formula  space group  case  measured  functional  remark  result
monoclinic ordered SnS₁.₂₅Se₀.₇₅  Pm, monoclinic  Pm order with 46% unlike pairs  SnS1.25Se0.75 (alloy, P-3m1): optical gap = 1.71 eV (300 K, piezoreflectance)  HSEsol  -  theoretical band gap 1.27 eV
AuNiS2  R-3m  on the lattice of AuCrS2  -  LDA  -  theoretical band gap 0.00 eV
orthorhombic Fe₂CoNi intermetallic  Pmm2, orthorhombic  -  -  EAM (force field)  doubtful: it relaxed to a cell whose proportions differ from the given one's by over 8%  minimum optical phonon frequency ω_min at the Γ point (imaginary modes negative) 73.66 1/cm
In2B3N5  Fmm2  at 0.5 GPa  -  rev-vdW-DF2  -  longest In bond length in the first coordination shell 2.062 angstrom; volumetric change -1.171 %
trigonal ordered GaTe₀.₇₅Se₀.₂₅  P3m1, trigonal  -  -  r2SCAN  -  theoretical band gap 0.73 eV
Au2GaAl3  Pmmm  at 6 GPa  -  PET-OMAD-S (machine-learned potential)  -  cell volume per atom 17.6 Å³/atom
GeSiO4  I41md  -  -  LDA  -  hole conductivity effective mass (directional harmonic mean) 1.303 m_0
monoclinic NiAgIn₂ intermetallic  P2/m, monoclinic  -  -  PBEsol  doubtful  lattice parameter c 9.281 angstrom